r2SCAN gives sigma-phase AlTa2 a lattice constant a of 9.904 Å, a lattice parameter c of 5.196 Å, a ρ of 12.67 g/cm3, an average nearest-neighbor distance ⟨dNN⟩ of 2.655 Å, a shortest Al–neighbor distance in the first coordination shell of 2.680 Å and a distance from aluminum to the furthest atom in its first coordination sphere of 3.065 Å. Experiment gives it a = 9.828, c = 5.232 Å (Nb2Al type) and a density of 12.774 g/cm³ (X-ray).

CHGNet 0.3.0 (machine-learned potential) predicts that matlockite (PbFCl) (space group P4/nmm) (remark: without LO-TO splitting) has a top zone-centre optical mode of 217 cm-1.

HSEsol gives ZrAl2SrO6 (space group Imm2) a calculated band-gap energy of 5.05 eV.

PET-OMat-S (machine-learned potential) gives ZnCdO2 (space group Pmc2_1) ((010) in-plane biaxial strain of +1.5%) (remark: without LO-TO splitting) a top zone-centre optical mode of 490 cm-1.

MACE-MPA-0 (machine-learned potential) predicts that Al2Ga3InN6 (space group Cm) (+1% strain applied along the [010] axis) has an E_strain of 0.949 meV atom⁻¹ and a uniaxial stress (+ tensile, − compressive) of 2.533 GPa.

PBEsol gives rock-salt SrTe (space group Fm-3m) (+3% biaxial strain in the (001) plane) (remark: without LO-TO splitting) a top zone-centre optical mode of 129 cm-1.

PBE gives GeSi9 (space group R3m) (-2% strain applied along the [1-100] axis) (remark: doubtful: the gap is so narrow that the bands may be inverted) a hole effective mass mh* harmonically averaged over directions of 0.207 m0.

MACE-MPA-0 (machine-learned potential) gives B2 RuNb a volume per atom of 16.1 Å^3/atom. In experiments on it, the volume is 16.14 Å³/atom (diffraction).

PBE+D3(BJ)-ATM gives ScInN2 (space group P4/mmm) (remark: doubtful) a static k value of 62.6.

MACE-MPA-0 (machine-learned potential) gives InCu2YO4 (space group P-3m1) a lowest ω_opt(Γ) (< 0 if imaginary) of 41.07 cm-1.

PBEsol predicts that rutile VO2 (space group P42/mnm) (-1.2% biaxial strain in the (110) plane) has a net magnetic moment μ of 0.32 Bohr magnetons per atom.

PBEsol gives SnTi2Pb3O9 (space group P4mm) ((100) in-plane biaxial strain of -2%) a lattice parameter c of 12.18 Å, a ρ of 8.626 g/cm3, an average nearest-neighbor distance ⟨dNN⟩ of 2.047 Å, a shortest Pb–neighbor distance in the first coordination shell of 2.506 Å, a distance from lead to the furthest atom in its first coordination sphere of 3.070 Å and a strain component in the direction normal to (100) of 1.661 %.